Computed values

InGaAs₂O₈ (space group P1̄, no. 2); HSE06; me*: 0.27 m₀
AuGeAs₂ (space group C2/m, no. 12); HSE06; near-Fermi-level density of states (DOS, window half-width ≈ 0.2 eV): 0.255 states/eV per atom; mean carrier speed at the Fermi energy: 10.30 10⁵ m/s; GH: 38.04 GPa; E_VRH: 97.16 GPa; ν_VRH: 0.277; isotropic aggregate VP: 3.780 km s⁻¹
RbKAuBi (space group P2₁/m, no. 11); r2SCAN; volume: 37.5 A^3/atom
CsNaO (space group P4/nmm, no. 129); GW (G0W0@HSE06); calculated Eg (direct): 3.110 eV
BaCu₂InS₄ (space group I4̄2m, no. 121); r2SCAN (remark: doubtful); phonon-induced electrical resistivity parallel to the basal plane at room temperature: 121.5 micro-ohm cm; phonon-limited resistivity along the c axis at room temperature: 623.8 micro-ohm cm; e-ph coupling constant: 0.644; electron mean free path at room temperature: 2.468 nm
In3AlP4 (space group R3m); PBEsol (remark: doubtful); ε(0): 13.0
Ba₃Ti₂S₆ (space group I4/mmm, no. 139), ε_biax = -1% in the (001) plane; r2SCAN; near-Fermi-level density of states (DOS, window half-width ≈ 0.4 eV): 0.530 states/eV per atom; spin polarisation in the vicinity of the Fermi level: 65.15 %; largest atomic spin magnetic moment: 0.572 Bohr magnetons
CsLaTeSe (space group R3m, no. 160); PBEsol (remark: without LO-TO splitting); highest phonon wavenumber at q = 0 (without LO–TO splitting): 151 cm^-1
stannite Cu₂CdSnSe₄ (space group I4̄2m, no. 121), +4.5% [001] uniaxial strain; HSE06; volume: 25.1 A^3/atom [observed: unstrained Cu2CdSnSe4 (I-42m): volume 24.26 Å³/atom (diffraction)]
Heusler FeCo₂Ge, +0.8% [111] uniaxial strain; r2SCAN; a-axis length: 5.711 angstrom; D_calc: 8.784 g/cm3; average nearest-neighbor distance: 2.467 angstrom; shortest center-to-vertex distance in the Ge coordination polyhedron: 2.467 angstrom; maximum first-shell bond length around germanium: 2.490 angstrom; average Poisson strain: -0.187 % [observed: unstrained FeCo2Ge (Fm-3m): a = 5.738 Å]
NbS₂F₂ (space group P1̄, no. 2); r2SCAN; me*: 2.19 m₀
CaRhN (space group P4/mmm, no. 123); r2SCAN; a-axis length: 3.587 angstrom; lattice parameter c: 3.749 angstrom; D_calc: 5.406 g/cm3; average nearest-neighbor distance: 2.095 angstrom; average nearest-neighbor distance around Ca (CN = 4): 2.536 angstrom